We ran r2SCAN meta-GGA on orthorhombic Mn$_2$FeSi (Cmcm) and found that its computed bandgap is 0.0 eV.

When orthorhombic KVHCl$_2$ (Cmcm) is calculated with HSE06 hybrid DFT, the computed bandgap is 4.1 eV.

When hexagonal Hf$_5$Ga$_3$ (P6$_3$/mcm) (treated as non-magnetic) is calculated with r2SCAN meta-GGA, the computed bandgap is 0.0 eV.

When hexagonal Ra$_3$BaO$_4$ (P-6m2) is calculated with HSE06 hybrid DFT, the computed bandgap is 3.6 eV.

We ran DFT (PBE) on orthorhombic sodium zinc antimonide (Pnma) and found that its computed bandgap is 0.3 eV.

When orthorhombic Li$_2$(OH)I (Pnma) is calculated with r²SCAN+rVV10, the computed bandgap is 5.0 eV.

When tetragonal TiI₂F₂ (I4/mmm, #139) is calculated with r²SCAN+rVV10, the computed bandgap is 0.0 eV.

We ran HSE06 hybrid DFT on hexagonal CsPaS$_3$ (P6$_3$/mmc) and found that its computed bandgap is 2.1 eV.

We ran r2SCAN meta-GGA on orthorhombic Hg$_5$Sb$_2$Te$_3$ (Pmma) (treated as non-magnetic) and found that its computed bandgap is 0.0 eV.

We ran r2SCAN meta-GGA on orthorhombic Fr$_3$AuSn$_4$ (Imm2) and found that its computed bandgap is 1.0 eV.

When tetragonal CsYb$_2$I$_5$ (I4/mcm) is calculated with HSE06 hybrid DFT, the computed bandgap is 3.2 eV.

We ran HSE06 hybrid DFT on trigonal Ag$_2$PdBr$_6$ (P-31m) and found that its computed bandgap is 0.5 eV.

We ran DFT (PBE) on orthorhombic Cs$_2$PtP$_2$ (Cmcm) and found that its computed bandgap is 1.0 eV.

We ran HSE06 hybrid DFT on KNbCl6 (I-4) and found that its computed bandgap is 3.3 eV.

When monoclinic KCu$_3$Se$_2$ (C2/m) is calculated with HSE06 hybrid DFT, the computed bandgap is 1.0 eV.

When trigonal CaV$_2$Cl$_6$ (P-31m) is calculated with r²SCAN+U, the computed bandgap is 3.3 eV.

As measured, Ba2BiTaO6 (R-3) has a band gap of 3.2 eV (film, 40 nm, optical absorption). We ran r²SCANh on monoclinic Ba$_2$BiTaO$_6$ (C2/m) and found that its computed bandgap is 3.5 eV.

When trigonal trilithium niobate (P-3m1) is calculated with HSE06 hybrid DFT, the computed bandgap is 6.7 eV.

We ran HSE06 with spin-orbit coupling on rhombohedral PbCdS$_2$ (R-3m) and found that its computed bandgap is 1.4 eV.

When BaCuF4 (Cmcm) is calculated with HSE06 hybrid DFT, the computed bandgap is 4.4 eV.

When tetragonal Pr$_2$Ti$_2$O$_5$S$_2$ (I4/mmm) is calculated with r2SCAN meta-GGA (remark: 4f levels left out), the computed bandgap is 1.2 eV.

When Zn7Mn2O9 (P31m) is calculated with r²SCAN+U, the computed bandgap is 0.8 eV.

When orthorhombic BiClF$_8$ (Cmcm) is calculated with GW (G0W0@HSE06), the computed bandgap is 7.2 eV.

When HgPdS2 (P21/c) is calculated with DD-r²SCANH with spin-orbit coupling, the computed bandgap is 1.4 eV.

When orthorhombic CsFeZrSe$_3$ (Cmcm) is calculated with r²SCAN+rVV10, the computed bandgap is 0.0 eV.

When monoclinic BaMn$_7$O$_{12}$ (Pm) is calculated with r2SCAN meta-GGA, the computed bandgap is 0.6 eV.

When TlMgF3 (R-3) is calculated with r²SCANh, the computed bandgap is 4.6 eV.

When LuHf2TaO8 (Fmm2) is calculated with DD-r²SCANH with spin-orbit coupling, the computed bandgap is 6.6 eV.

We ran HSE06 hybrid DFT on O3-type sodium thiochromite and found that its computed bandgap is 2.4 eV.

In the lab, CuBr (sphalerite, F-43m) shows a band gap of 2.96 eV (298 K). When CuBr (Fddd) is calculated with HSE06 hybrid DFT, the computed bandgap is 2.3 eV.

Measurements on TiN (rock-salt (B1), Fm-3m) find a band gap of 0 eV (a metal, no gap). When hexagonal titanium(III) nitride (P6$_3$/mmc) is calculated with r2SCAN meta-GGA, the computed bandgap is 0.0 eV.

When monoclinic LiLu$_3$O$_5$ (C2) is calculated with DD-r²SCANH with spin-orbit coupling, the computed bandgap is 7.1 eV.